First-principles data

Calculations on CeB<sub>6</sub> (space group #221) with vdW-DF-cx yield an elastic constant C33 of 488 GPa, an elastic constant C44 of 74.3 GPa and an elastic constant C66 of 74.3 GPa. When it is measured, the C44 is 81 GPa (single crystal, 200 K, ultrasonic).
With vdW-DF-cx, we obtain for zircon-type DyVO<sub>4</sub> an elastic constant C33 of 319 GPa, an elastic constant C44 of 46.5 GPa and an elastic constant C66 of 16.6 GPa. When it is measured, the C66 is 15 GPa.
Calculations on hübnerite (MnWO4) with r2SCAN+U yield an elastic constant C33 of 271 GPa, an elastic constant C44 of 64.7 GPa and an elastic constant C66 of 35.3 GPa.
With DFT (LDA), we obtain for layered perovskite Sr<sub>2</sub>RuO<sub>4</sub> an elastic constant C33 of 288 GPa, an elastic constant C44 of 67.3 GPa and an elastic constant C66 of 63.4 GPa. Measurements on it find a C33 of 257.2 GPa (tetragonal layered perovskite, single crystal, 4 K, resonant ultrasound spectroscopy), a C44 of 69.5 GPa (tetragonal layered perovskite, single crystal, 4 K, resonant ultrasound spectroscopy) and a C66 of 61.2 GPa (300 K, resonant ultrasound spectroscopy).
With HSE06+D3, we obtain for MgAl<sub>2</sub>O<sub>4</sub> spinel an elastic constant C33 of 293 GPa, an elastic constant C44 of 158 GPa and an elastic constant C66 of 158 GPa. As measured, MgAl2O4 (Fd-3m) has a C44 of 158.6 GPa (spinel, single crystal).
With revPBE+D3, we obtain for cyanospinel K<sub>2</sub>Hg(CN)<sub>4</sub> an elastic constant C33 of 18.6 GPa, an elastic constant C44 of 1.5 GPa and an elastic constant C66 of 1.5 GPa.
With B3LYP, we obtain for Nb<sub>2</sub>CAs MAX phase an elastic constant C33 of 377 GPa, an elastic constant C44 of 162 GPa and an elastic constant C66 of 120 GPa.
Calculations on hcp Mg (space group #194) with MS2 yield an elastic constant C33 of 62.5 GPa, an elastic constant C44 of 22.8 GPa and an elastic constant C66 of 24.7 GPa. When it is measured, the C33 is 61.7 GPa (experimental value quoted from the AIP Handbook), the C44 is 16.4 GPa (experimental value quoted from the AIP Handbook) and the C66 is 17 GPa (single crystal).